{"compound": "monoclinic MoF5", "space_group": "C2/m", "method": "HSEsol", "remark": "it relaxed far from the starting structure", "magnetic moment [μB per atom]": 0.00}
{"compound": "LiFePO4", "space_group": "Pnma", "method": "HSE06+D3", "remark": "D3 may have made this false; in its own antiferromagnetic order", "magnetic moment [μB per atom]": 0.00, "expt.": "saturation moment per atom 0.6286 μB (orthorhombic olivine, single crystal, in a saturating field, 5 K, pulsed-field magnetization)"}
{"compound": "C15 HfZn2", "space_group": "Fd-3m", "method": "vdW-DF3-opt2", "magnetic moment [μB per atom]": 0.21}
{"compound": "V6O13", "space_group": "C2/m", "method": "DFT (r2SCAN)", "magnetic moment [μB per atom]": 0.21}
{"compound": "rock-salt MnO", "method": "LAK", "remark": "in its own antiferromagnetic order", "magnetic moment [μB per atom]": 0.00}
{"compound": "tetragonal Na2Ti2As2O", "space_group": "I4/mmm", "method": "rVV10", "magnetic moment [μB per atom]": 0.07}
{"compound": "hexagonal Zr5Ge3", "space_group": "P63/mcm", "method": "OFR2", "magnetic moment [μB per atom]": 0.00}
{"compound": "orthorhombic IrSi", "method": "revTPSS", "magnetic moment [μB per atom]": 0.00}